Relaxed structures from a DFT study of Ce on Ge's site in GeO2 (P3121)

They can include metastable forms and reference structures, such as a clean host or a free molecule. Learned potentials proposed many of the starting structures, and made any amorphous part.

A periodic cell (CeGe53O108, charge +2), relaxed in r2SCAN:
162
Lattice="7.4813 -4.3193 -11.3487 0 8.6387 -11.3487 7.4813 4.3193 11.3487" pbc="T T T"
Ce 8.246 4.325 -20.818
O 5.877 4.834 -19.622
O 8.017 2.53 -17.441
Ge 6.325 2.41 -16.936
O 5.763 4.005 -16.447
O 8.661 5.556 -15.787
O 6.113 1.308 -15.582
O 3.672 5.712 -15.538
Ge 9.689 4.229 -15.25
Ge 7.202 0 -15.128
Ge 4.723 4.382 -15.057
O 8.643 2.927 -14.706
O 11.155 7.252 -14.724
O 6.184 7.327 -14.637
O 10.678 4.63 -13.837
O 8.223 0.362 -13.724
O 5.616 4.808 -13.594
Ge 11.31 6.187 -13.333
Ge 8.825 1.96 -13.238
Ge 6.288 6.377 -13.149
O 5.564 1.751 -12.746
O 7.967 6.062 -12.717
O 3.022 6.438 -12.388
O 8.011 2.787 -11.905
O 10.561 6.884 -11.89
O 5.544 7.198 -11.739
Ge 8.791 -1.505 -11.587
Ge 6.349 2.543 -11.379
Ge 8.884 6.707 -11.359
Ge 13.723 6.502 -11.313
O 8.039 -0.017 -11.036
Ge 3.971 6.951 -10.984
O 10.778 3.951 -10.857
O 5.679 4.1 -10.888
O 8.323 8.298 -10.866
O 13.355 8.127 -10.652
O 3.26 8.561 -10.206
O 8.618 -2.465 -10.086
O 11.165 1.256 -9.992
O 6.144 1.575 -9.904
O 13.558 5.445 -9.919
O 8.725 5.671 -9.939
O 3.785 5.791 -9.7
Ge 7.15 0.194 -9.505
Ge 9.76 4.328 -9.467
Ge 7.313 8.639 -9.459
Ge 12.119 8.639 -9.46
Ge 4.779 4.356 -9.392
O 6.074 -1.119 -8.992
O 8.72 2.992 -9.003
O 6.247 7.317 -8.979
O 3.679 3.069 -8.923
O 11.122 7.329 -8.906
O 1.118 6.813 -8.799
O 3.258 8.723 -8.717
O 8.253 0.381 -8.142
O 8.323 8.98 -8.053
O 5.88 4.659 -8.047
O 10.758 4.683 -8.047
Ge 6.241 -2.183 -7.602
Ge 8.91 1.932 -7.605
Ge 3.876 1.959 -7.556
Ge 6.443 6.256 -7.57
Ge 11.341 6.247 -7.51
O 7.924 -2.676 -7.26
Ge 1.305 5.831 -7.314
O 5.538 10.083 -7.177
O 5.55 1.71 -7.075
O 10.573 1.676 -7.101
O 13.043 6.138 -7.072
O 8.102 6.1 -7.028
O 3.006 5.692 -6.928
O 10.5 -2.11 -6.532
O 3.011 2.616 -6.167
O 8.095 2.606 -6.197
O 13.045 2.571 -6.164
O 5.517 6.939 -6.233
O 5.505 -1.641 -6.118
O 10.573 6.961 -6.098
Ge 8.876 -2.076 -5.863
Ge 1.345 2.366 -5.67
Ge 6.424 2.386 -5.698
Ge 11.363 2.374 -5.681
Ge 3.891 6.592 -5.681
Ge 3.824 -1.865 -5.584
Ge 8.895 6.763 -5.594
O 8.272 -0.509 -5.325
O 3.163 8.158 -5.339
O 0.738 3.963 -5.189
O 5.822 3.965 -5.203
O 10.758 3.951 -5.188
O 3.19 -0.308 -5.082
O 8.335 8.345 -5.069
O 6.289 1.279 -4.331
O 11.169 1.293 -4.295
O 6.183 9.954 -4.28
O 1.169 1.405 -4.196
O 3.812 5.69 -4.178
O 8.7 5.659 -4.235
Ge 7.305 -0.085 -3.886
Ge 12.207 -0.057 -3.855
Ge 4.843 4.324 -3.782
Ge 9.749 4.322 -3.783
Ge 2.21 0.095 -3.662
Ge 7.305 8.729 -3.683
O 3.809 2.96 -3.384
O 8.698 2.986 -3.33
O 13.608 3.003 -3.321
O 11.165 7.354 -3.264
O 6.291 7.366 -3.233
O 8.658 11.732 -3.124
O 8.338 0.297 -2.502
O 13.249 0.312 -2.464
O 5.828 4.677 -2.364
O 10.762 4.691 -2.38
O 3.174 0.485 -2.231
O 8.277 9.154 -2.245
Ge 8.896 1.879 -1.974
Ge 13.813 1.904 -1.965
Ge 3.893 2.054 -1.884
Ge 6.428 6.257 -1.867
Ge 11.364 6.267 -1.883
Ge 8.879 10.72 -1.704
O 10.574 1.68 -1.469
O 0.536 1.771 -1.439
O 3.011 6.027 -1.397
O 8.098 6.036 -1.368
O 5.51 10.278 -1.45
O 5.519 1.709 -1.332
O 3.008 2.954 -0.636
O 8.107 2.54 -0.538
O 13.041 2.501 -0.487
O 5.553 6.931 -0.49
O 10.574 6.963 -0.461
O 7.928 11.313 -0.301
Ge 11.338 2.393 -0.055
Ge 6.447 2.389 0.004
Ge 3.878 6.684 -0.01
Ge 8.911 6.71 0.041
O 5.888 3.987 0.481
O 10.755 3.957 0.48
O 8.249 8.261 0.573
O 11.118 1.31 1.34
O 6.25 1.326 1.411
O 8.72 5.652 1.44
Ge 4.786 4.29 1.825
Ge 9.758 4.314 1.901
Ge 7.153 8.449 1.943
O 3.792 2.855 2.129
O 6.145 7.07 2.345
O 8.723 2.972 2.373
O 5.685 4.543 3.322
O 10.777 4.692 3.29
Ge 3.967 1.694 3.414
O 8.05 8.66 3.467
Ge 8.88 1.934 3.792
Ge 6.351 6.099 3.818
O 10.555 1.755 4.324
O 8.012 5.856 4.348
O 7.962 2.578 5.149
Ge 6.283 2.266 5.581
O 5.612 3.836 6.028

A periodic cell (CeGe53O108, charge -1, atomic moments summing to 0.9 μB), relaxed in r2SCAN:
162
Lattice="7.4813 -4.3193 -11.3487 0 8.6387 -11.3487 7.4813 4.3193 11.3487" pbc="T T T"
O 5.909 4.79 -19.486
O 8.073 2.436 -17.38
Ge 6.365 2.376 -16.989
O 5.753 3.964 -16.552
O 8.703 5.648 -15.693
O 3.746 5.675 -15.634
Ge 7.173 0 -15.144
Ge 4.77 4.339 -15.128
Ge 9.722 4.322 -15.128
O 6.252 7.272 -14.694
O 8.64 3.032 -14.627
O 11.218 7.281 -14.644
O 5.829 4.671 -13.756
O 8.174 0.412 -13.75
O 10.739 4.683 -13.726
Ge 6.465 6.241 -13.272
Ge 8.796 1.975 -13.22
Ge 11.422 6.229 -13.238
O 3.151 5.994 -12.773
O 8.151 6.041 -12.796
O 5.538 1.714 -12.722
O 7.989 2.783 -11.872
O 5.679 6.942 -11.868
O 10.624 6.936 -11.825
Ge 8.717 -1.596 -11.488
Ge 8.934 6.733 -11.369
Ge 3.97 6.831 -11.423
Ge 6.333 2.492 -11.346
O 3.327 8.383 -11.053
O 8.107 0.018 -11.043
O 5.649 4.054 -10.922
O 8.319 8.303 -10.865
O 10.75 3.904 -10.838
O 13.336 8.2 -10.826
O 8.278 -2.484 -10.072
O 13.565 5.491 -9.976
O 8.727 5.684 -9.963
O 3.728 5.821 -9.964
O 11.101 1.221 -9.945
O 6.146 1.513 -9.888
Ge 7.19 0.134 -9.52
Ge 9.741 4.338 -9.462
Ge 4.685 4.428 -9.487
Ge 12.313 8.662 -9.464
Ce 1.922 8.717 -9.405
Ge 7.319 8.651 -9.445
O 8.676 3.036 -8.958
O 3.641 3.097 -8.976
O 6.27 7.326 -8.97
O 6.082 -1.109 -8.93
O 0.857 6.881 -8.88
O 11.228 7.387 -8.927
O 8.256 0.398 -8.127
O 5.747 4.705 -8.099
O 10.752 4.72 -8.064
O 8.345 9.002 -8.046
O 3.411 8.913 -7.811
Ge 6.452 -2.248 -7.632
Ge 3.868 2.012 -7.597
Ge 8.869 1.952 -7.577
Ge 6.375 6.26 -7.569
Ge 11.381 6.281 -7.563
Ge 1.266 5.962 -7.476
O 8.147 -2.54 -7.174
O 5.531 1.745 -7.089
O 10.539 1.711 -7.085
O 2.992 5.881 -7.066
O 8.04 6.001 -7.053
O 13.054 6.042 -7.08
O 5.659 -1.68 -6.155
O 3.003 2.641 -6.194
O 8.044 2.629 -6.168
O 13.036 2.615 -6.188
O 5.503 6.914 -6.185
O 10.545 6.952 -6.158
O 10.666 -1.652 -6.121
Ge 3.976 -1.903 -5.681
Ge 8.975 -1.912 -5.719
Ge 1.336 2.347 -5.708
Ge 6.368 2.394 -5.68
Ge 11.371 2.375 -5.676
Ge 3.82 6.672 -5.717
Ge 8.873 6.706 -5.666
O 3.319 -0.35 -5.176
O 8.303 -0.356 -5.228
O 0.723 3.91 -5.167
O 10.745 3.944 -5.183
O 5.721 3.95 -5.184
O 3.257 8.239 -5.155
O 8.227 8.264 -5.169
O 1.171 1.266 -4.323
O 6.213 1.307 -4.297
O 11.185 1.288 -4.296
O 3.664 5.643 -4.279
O 13.579 5.635 -4.257
O 8.699 5.653 -4.259
O 6.269 10.007 -4.214
Ge 2.255 -0.014 -3.802
Ge 7.271 -0.019 -3.832
Ge 12.248 -0.022 -3.792
Ge 4.688 4.303 -3.792
Ge 9.738 4.316 -3.782
Ge 7.264 8.636 -3.733
O 13.558 3.012 -3.352
O 3.673 2.958 -3.302
O 8.696 2.981 -3.308
O 6.186 7.33 -3.261
O 11.187 7.343 -3.288
O 8.712 11.608 -3.268
O 3.22 0.388 -2.389
O 8.246 0.358 -2.403
O 13.21 0.372 -2.359
O 5.713 4.667 -2.395
O 10.745 4.695 -2.384
O 8.31 8.98 -2.351
Ge 13.817 1.969 -1.952
Ge 8.862 1.927 -1.9
Ge 6.342 6.227 -1.889
Ge 11.357 6.272 -1.892
Ge 8.949 10.553 -1.866
Ge 3.804 1.954 -1.844
O 0.569 1.923 -1.58
O 5.477 1.691 -1.354
O 10.534 1.698 -1.399
O 2.98 5.998 -1.381
O 8.018 5.996 -1.399
O 5.617 10.31 -1.412
O 8.017 2.634 -0.523
O 13.04 2.645 -0.515
O 2.971 2.774 -0.514
O 5.507 6.879 -0.481
O 10.509 6.95 -0.5
O 8.103 11.207 -0.443
Ge 6.358 2.375 0.009
Ge 11.373 2.401 -0.013
Ge 3.841 6.63 0.026
Ge 8.842 6.7 -0.004
Ge 6.424 10.921 0.041
O 5.725 3.935 0.52
O 10.729 3.961 0.478
O 8.21 8.254 0.525
O 6.265 1.336 1.431
O 11.243 1.323 1.376
O 8.661 5.633 1.392
Ge 4.678 4.221 1.917
Ge 9.735 4.335 1.89
Ge 7.172 8.539 1.933
O 6.122 7.173 2.324
O 3.74 2.821 2.422
O 8.728 2.986 2.403
O 5.659 4.611 3.336
O 10.753 4.746 3.265
O 8.116 8.676 3.437
Ge 8.966 1.933 3.8
Ge 6.337 6.176 3.766
Ge 4.038 1.835 3.893
O 10.662 1.734 4.242
O 5.749 1.75 4.312
O 8 5.894 4.278
O 8.213 2.614 5.252
Ge 6.53 2.418 5.737
O 5.865 3.979 6.211

A periodic cell (CeGe53O108, charge +1, atomic moments summing to 0.8 μB), relaxed in r2SCAN with forces of up to 0.14 eV/Å left:
162
Lattice="7.4813 -4.3193 -11.3487 0 8.6387 -11.3487 7.4813 4.3193 11.3487" pbc="T T T"
O 5.997 4.831 -19.585
O 8.064 2.502 -17.428
Ge 6.366 2.398 -16.953
O 5.772 3.99 -16.502
O 8.666 5.619 -15.721
O 6.148 1.319 -15.581
O 3.704 5.687 -15.579
Ge 9.702 4.292 -15.204
Ge 7.225 0.001 -15.133
Ge 4.755 4.361 -15.096
O 8.663 2.972 -14.69
O 11.182 7.276 -14.688
O 6.185 7.336 -14.647
O 10.691 4.67 -13.784
O 8.242 0.385 -13.734
O 5.721 4.754 -13.675
Ge 11.34 6.223 -13.283
Ge 8.84 1.978 -13.239
Ge 6.333 6.337 -13.194
O 5.576 1.737 -12.728
O 8.011 6.067 -12.731
O 3.069 6.106 -12.632
O 8.027 2.805 -11.904
O 10.566 6.945 -11.866
O 5.52 7.108 -11.818
Ge 8.8 -1.499 -11.572
Ge 6.372 2.539 -11.37
Ge 8.889 6.739 -11.359
Ge 3.879 6.833 -11.227
O 8.093 0.03 -11.049
O 10.782 3.95 -10.857
O 5.692 4.094 -10.902
O 8.285 8.313 -10.868
O 13.473 8.148 -10.685
O 3.056 8.334 -10.693
O 8.49 -2.394 -10.07
O 11.16 1.266 -9.964
O 6.178 1.575 -9.894
O 13.585 5.433 -9.943
O 8.748 5.697 -9.941
O 3.742 5.768 -9.834
Ge 7.198 0.195 -9.512
Ge 9.769 4.347 -9.467
Ge 7.278 8.647 -9.457
Ge 12.281 8.649 -9.458
Ge 4.748 4.38 -9.436
Ce 1.131 8.655 -9.443
O 6.104 -1.09 -8.97
O 8.72 3.027 -8.979
O 6.237 7.312 -8.979
O 3.678 3.07 -8.948
O 11.241 7.357 -8.92
O 1.006 6.736 -8.846
O 3.058 8.959 -8.229
O 8.288 0.402 -8.138
O 5.81 4.68 -8.056
O 10.78 4.703 -8.06
O 8.294 8.98 -8.052
Ge 6.347 -2.177 -7.605
Ge 3.888 1.974 -7.575
Ge 8.913 1.957 -7.587
Ge 6.412 6.259 -7.57
Ge 11.393 6.261 -7.535
Ge 1.325 5.836 -7.349
O 8.032 -2.568 -7.191
O 5.557 1.726 -7.074
O 10.576 1.698 -7.087
O 13.078 6.084 -7.065
O 5.526 10.181 -7.102
O 3.036 5.774 -6.972
O 8.077 6.039 -7.05
O 10.555 -1.783 -6.281
O 3.028 2.621 -6.175
O 8.082 2.627 -6.183
O 13.065 2.59 -6.183
O 5.527 6.949 -6.208
O 5.539 -1.648 -6.145
O 10.568 6.962 -6.146
Ge 8.892 -1.943 -5.75
Ge 1.365 2.349 -5.675
Ge 6.407 2.416 -5.69
Ge 11.393 2.381 -5.677
Ge 3.881 6.644 -5.678
Ge 3.863 -1.894 -5.631
Ge 8.895 6.724 -5.645
O 3.202 8.222 -5.276
O 8.237 -0.391 -5.249
O 0.764 3.94 -5.181
O 5.786 3.989 -5.201
O 10.777 3.955 -5.188
O 3.214 -0.342 -5.127
O 8.28 8.293 -5.137
O 11.2 1.31 -4.283
O 6.235 1.35 -4.291
O 8.724 5.657 -4.251
O 6.186 9.947 -4.27
O 1.184 1.354 -4.225
O 3.756 5.684 -4.204
Ge 7.252 -0.005 -3.824
Ge 12.235 -0.037 -3.822
Ge 4.785 4.321 -3.785
Ge 9.767 4.322 -3.784
Ge 2.221 0.033 -3.709
Ge 7.251 8.648 -3.746
O 3.755 2.958 -3.366
O 8.72 2.988 -3.317
O 13.626 3.005 -3.336
O 6.23 7.295 -3.278
O 11.199 7.335 -3.286
O 8.667 11.661 -3.199
O 13.251 0.335 -2.414
O 8.281 0.352 -2.432
O 5.784 4.655 -2.367
O 10.775 4.689 -2.379
O 3.195 0.425 -2.284
O 8.236 9.033 -2.321
Ge 13.842 1.927 -1.962
Ge 8.89 1.922 -1.923
Ge 3.875 2.004 -1.887
Ge 6.401 6.229 -1.878
Ge 11.386 6.266 -1.89
Ge 8.887 10.587 -1.817
O 0.577 1.826 -1.485
O 5.52 1.696 -1.355
O 10.562 1.686 -1.42
O 3.021 6.027 -1.387
O 8.075 6.02 -1.384
O 5.534 10.296 -1.419
O 3.03 2.881 -0.598
O 8.071 2.609 -0.52
O 13.072 2.566 -0.504
O 5.551 6.923 -0.495
O 10.568 6.953 -0.483
O 8.029 11.218 -0.381
Ge 6.406 2.392 0.004
Ge 11.387 2.393 -0.034
Ge 3.882 6.678 0.009
Ge 8.905 6.696 0.018
Ge 6.343 10.836 0.038
O 5.803 3.972 0.484
O 10.773 3.951 0.487
O 8.278 8.252 0.565
O 6.236 1.343 1.416
O 11.239 1.302 1.356
O 8.717 5.63 1.414
Ge 4.749 4.275 1.871
Ge 9.768 4.31 1.899
Ge 7.196 8.465 1.944
O 3.742 2.89 2.274
O 6.175 7.088 2.332
O 8.747 2.962 2.376
O 5.704 4.561 3.329
O 10.787 4.704 3.285
O 8.101 8.626 3.476
Ge 3.883 1.814 3.658
Ge 8.893 1.916 3.791
Ge 6.379 6.116 3.801
O 10.571 1.711 4.297
O 8.034 5.848 4.334
O 8.015 2.58 5.167
Ge 6.336 2.308 5.626
O 5.721 3.89 6.106

A periodic cell (CeGe53O108), relaxed in r2SCAN with forces of up to 0.13 eV/Å left:
162
Lattice="7.4813 -4.3193 -11.3487 0 8.6387 -11.3487 7.4813 4.3193 11.3487" pbc="T T T"
O 5.84 4.751 -19.432
O 8.051 2.401 -17.319
Ge 6.334 2.355 -16.947
O 5.739 3.954 -16.541
O 8.692 5.649 -15.657
O 3.732 5.678 -15.611
O 6.093 1.305 -15.549
Ge 7.192 -0.002 -15.118
Ge 4.764 4.345 -15.117
Ge 9.73 4.323 -15.125
O 6.266 7.279 -14.702
O 8.652 3.041 -14.593
O 11.223 7.271 -14.628
O 5.842 4.673 -13.759
O 10.798 4.66 -13.754
O 8.231 0.393 -13.745
Ge 6.529 6.23 -13.307
Ge 8.845 1.96 -13.214
Ge 11.452 6.209 -13.238
O 3.165 5.96 -12.796
O 8.203 6.014 -12.808
O 5.574 1.708 -12.728
O 5.735 6.914 -11.89
O 8.034 2.708 -11.834
O 10.661 6.894 -11.811
Ge 8.765 -1.659 -11.465
Ge 4.041 6.742 -11.463
Ge 8.969 6.693 -11.362
Ge 6.359 2.465 -11.339
O 3.365 8.297 -11.064
O 8.127 -0.088 -10.969
O 5.676 4.026 -10.899
O 8.338 8.26 -10.867
O 10.777 3.888 -10.829
O 13.39 8.168 -10.769
O 8.414 -2.667 -10.08
O 8.736 5.637 -9.967
O 3.749 5.791 -9.98
O 11.134 1.215 -9.938
O 6.139 1.473 -9.891
O 13.616 5.456 -9.948
Ge 7.176 0.109 -9.478
Ge 9.753 4.296 -9.455
Ge 4.697 4.391 -9.469
Ce 1.924 8.53 -9.535
Ge 7.315 8.611 -9.467
Ge 12.3 8.609 -9.447
O 6.117 -1.203 -8.962
O 8.684 2.992 -8.961
O 3.628 3.083 -8.966
O 6.257 7.291 -8.988
O 11.24 7.303 -8.941
O 0.871 6.895 -8.774
O 8.22 0.382 -8.078
O 5.742 4.692 -8.075
O 8.313 8.967 -8.051
O 10.746 4.67 -8.042
O 3.267 8.924 -7.943
Ge 6.401 -2.29 -7.598
Ge 8.859 1.937 -7.555
Ge 3.853 1.996 -7.589
Ge 6.373 6.253 -7.565
Ge 11.378 6.233 -7.546
Ge 1.258 5.909 -7.381
O 8.087 -2.565 -7.134
O 10.524 1.675 -7.057
O 5.521 1.753 -7.085
O 2.99 5.858 -7.032
O 8.034 6.004 -7.04
O 13.048 6.001 -7.04
O 5.597 -1.658 -6.156
O 2.996 2.632 -6.181
O 8.033 2.646 -6.165
O 13.032 2.577 -6.173
O 5.49 6.944 -6.205
O 10.544 6.938 -6.159
O 10.609 -1.703 -6.141
Ge 3.923 -1.909 -5.668
Ge 8.922 -1.924 -5.7
Ge 1.331 2.344 -5.688
Ge 6.357 2.415 -5.681
Ge 11.365 2.358 -5.664
Ge 3.828 6.67 -5.697
Ge 8.874 6.705 -5.657
O 3.239 -0.366 -5.175
O 8.297 -0.347 -5.219
O 0.706 3.915 -5.175
O 10.755 3.936 -5.179
O 5.719 3.975 -5.182
O 3.211 8.239 -5.2
O 8.248 8.269 -5.149
O 1.163 1.303 -4.272
O 6.195 1.325 -4.298
O 11.187 1.29 -4.267
O 8.708 5.648 -4.253
O 3.692 5.675 -4.241
O 6.235 9.977 -4.216
Ge 2.228 -0.001 -3.771
Ge 7.263 0.01 -3.831
Ge 12.245 -0.032 -3.787
Ge 4.714 4.326 -3.771
Ge 9.751 4.316 -3.777
Ge 7.262 8.635 -3.727
O 3.68 2.988 -3.296
O 8.709 2.984 -3.298
O 13.599 3 -3.318
O 6.21 7.308 -3.254
O 11.195 7.343 -3.269
O 8.683 11.637 -3.207
O 13.244 0.343 -2.375
O 3.238 0.396 -2.385
O 8.24 0.366 -2.402
O 5.748 4.659 -2.377
O 10.765 4.688 -2.381
O 8.283 8.994 -2.328
Ge 8.882 1.924 -1.898
Ge 13.839 1.934 -1.937
Ge 3.837 1.964 -1.863
Ge 6.387 6.218 -1.875
Ge 11.389 6.257 -1.889
Ge 8.952 10.549 -1.841
O 0.584 1.852 -1.529
O 5.506 1.693 -1.375
O 10.551 1.677 -1.403
O 3.032 5.996 -1.379
O 8.067 5.995 -1.401
O 5.652 10.3 -1.399
O 8.047 2.616 -0.507
O 13.058 2.588 -0.493
O 3.005 2.745 -0.506
O 5.557 6.867 -0.46
O 10.558 6.924 -0.48
O 8.149 11.178 -0.368
Ge 6.382 2.359 0.002
Ge 11.385 2.355 -0.003
Ge 3.885 6.621 0.035
Ge 8.89 6.669 0.008
Ge 6.442 10.889 0.067
O 5.75 3.914 0.522
O 10.756 3.914 0.503
O 8.258 8.221 0.551
O 6.26 1.292 1.402
O 11.23 1.255 1.366
O 8.688 5.602 1.4
Ge 4.702 4.21 1.914
Ge 9.746 4.293 1.903
Ge 7.196 8.475 1.942
O 6.144 7.12 2.344
O 3.722 2.83 2.392
O 8.722 2.956 2.403
O 5.674 4.564 3.348
O 10.763 4.722 3.276
O 8.135 8.649 3.445
Ge 3.947 1.824 3.846
Ge 8.92 1.9 3.805
Ge 6.342 6.127 3.795
O 5.637 1.642 4.313
O 10.607 1.702 4.271
O 8.007 5.867 4.306
O 8.116 2.583 5.222
Ge 6.438 2.363 5.706
O 5.799 3.936 6.176

A periodic cell (CeGe23O48), relaxed in r2SCAN with forces of up to 0.24 eV/Å left:
72
Lattice="-4.9875 -8.6387 0 -9.9751 0 0 0 0 -11.3487" pbc="T T T"
Ge -8.596 -6.258 -11.337
Ge -11.116 -2.095 -11.283
O -4.375 -4.325 -11.049
O -6.844 -0.216 -10.94
O -9.234 -4.715 -10.786
O -1.645 -0.477 -10.806
O -4.164 -6.861 -10.145
O -8.665 -7.295 -9.915
O -11.398 -3.209 -9.93
O -6.281 -2.714 -9.909
Ge -5.287 -4.11 -9.534
Ge -7.615 -8.614 -9.437
Ge -10.308 -4.494 -9.398
Ce -13.144 -8.488 -9.277
O -6.357 -5.398 -8.956
O -11.236 -5.929 -8.945
O -3.705 -1.242 -8.893
O -9.062 -1.702 -8.841
O -6.462 -8.152 -8.174
O -4.192 -3.907 -8.157
O -9.375 -4.251 -7.9
O -11.625 -8.374 -7.78
Ge -6.005 -6.531 -7.648
Ge -3.586 -2.373 -7.55
Ge -10.918 -6.821 -7.424
Ge -8.706 -2.684 -7.442
O -4.291 -6.828 -7.224
O -9.227 -7.004 -6.991
O -6.987 -2.774 -7.041
O -1.927 -2.634 -7.034
O -4.482 -1.726 -6.179
O -11.787 -5.992 -6.109
O -6.769 -6.005 -6.146
O -9.4 -1.859 -6.033
Ge -13.483 -6.245 -5.715
Ge -6.158 -1.969 -5.7
Ge -8.432 -6.241 -5.608
Ge -11.096 -1.996 -5.597
O -4.187 -4.7 -5.215
O -1.74 -0.408 -5.171
O -9.111 -4.688 -5.129
O -6.742 -0.414 -5.123
O -13.809 -7.368 -4.392
O -6.287 -3.011 -4.281
O -8.689 -7.283 -4.209
O -11.295 -3.08 -4.225
Ge -10.192 -4.371 -3.759
Ge -5.236 -4.338 -3.833
Ge -7.792 -0.021 -3.764
Ge -2.741 -0.046 -3.761
O -6.352 -5.633 -3.389
O -11.226 -5.719 -3.318
O -3.775 -1.387 -3.323
O -8.852 -1.32 -3.22
O -6.722 -8.297 -2.362
O -4.253 -3.969 -2.408
O -11.813 -8.245 -2.346
O -9.219 -3.987 -2.334
Ge -6.156 -6.679 -1.982
Ge -3.649 -2.398 -1.875
Ge -11.158 -6.691 -1.845
Ge -8.601 -2.411 -1.846
O -4.443 -6.748 -1.595
O -1.985 -2.677 -1.369
O -6.914 -2.587 -1.389
O -9.505 -6.981 -1.314
O -6.951 -6.001 -0.556
O -4.448 -1.543 -0.556
O -12.001 -5.834 -0.544
O -9.438 -1.819 -0.404
Ge -3.758 -5.906 -0.201
Ge -6.128 -1.734 -0.042

A periodic cell (CeGe23O48), relaxed in r2SCAN with forces of up to 0.23 eV/Å left:
72
Lattice="-4.9875 -8.6387 0 -9.9751 0 0 0 0 -11.3487" pbc="T T T"
Ge -10.941 -2.106 -11.245
O -6.47 -0.311 -11.192
O -4.302 -4.541 -10.909
O -1.504 -0.502 -10.762
O -9.176 -4.765 -10.747
O -13.921 -7.223 -10.083
O -6.24 -2.776 -10.064
O -8.675 -7.416 -10.026
O -11.342 -3.259 -9.971
Ce -7.908 -0.373 -9.609
Ge -5.324 -4.197 -9.508
Ge -2.622 -0.051 -9.468
Ge -10.292 -4.562 -9.391
O -11.303 -5.937 -8.98
O -6.382 -5.516 -9.003
O -3.688 -1.365 -9.001
O -9.265 -1.731 -8.741
O -6.69 -8.193 -8.052
O -4.346 -3.902 -8.068
O -11.714 -8.464 -7.911
O -9.4 -4.306 -7.868
Ge -6.134 -6.586 -7.606
Ge -3.664 -2.366 -7.553
Ge -11.102 -6.896 -7.487
Ge -8.857 -2.709 -7.347
O -4.456 -6.838 -7.127
O -7.103 -2.72 -7.071
O -9.413 -7.042 -6.998
O -2.031 -2.637 -6.955
O -4.582 -1.614 -6.252
O -6.962 -5.92 -6.192
O -11.908 -6.066 -6.142
O -9.501 -1.892 -5.925
Ge -8.626 -6.186 -5.678
Ge -3.627 -6.213 -5.697
Ge -6.243 -1.91 -5.749
Ge -1.24 -1.937 -5.54
O -9.27 -4.623 -5.167
O -4.213 -4.615 -5.244
O -6.905 -0.373 -5.213
O -1.762 -0.3 -5.183
O -13.863 -7.268 -4.295
O -6.284 -2.923 -4.301
O -8.763 -7.184 -4.219
O -11.385 -2.992 -4.129
Ge -12.809 -8.581 -3.77
Ge -7.724 -8.517 -3.768
Ge -5.198 -4.219 -3.829
Ge -10.227 -4.27 -3.715
O -6.261 -5.529 -3.327
O -3.671 -1.301 -3.324
O -11.26 -5.6 -3.242
O -8.849 -1.224 -3.118
O -11.693 -8.217 -2.458
O -4.097 -3.916 -2.475
O -6.7 -8.175 -2.377
O -9.13 -3.928 -2.37
Ge -3.316 -2.414 -2.002
Ge -11.096 -6.678 -1.853
Ge -6.05 -6.598 -1.945
Ge -8.467 -2.385 -1.845
O -4.365 -6.791 -1.504
O -6.75 -2.649 -1.538
O -9.411 -6.926 -1.404
O -1.658 -2.636 -1.443
O -4.115 -1.764 -0.558
O -6.882 -5.963 -0.518
O -11.914 -5.927 -0.477
O -9.205 -1.851 -0.29
Ge -5.824 -1.885 -0.229
Ge -8.535 -6.284 -0.015
Ge -3.643 -6.108 -0.034
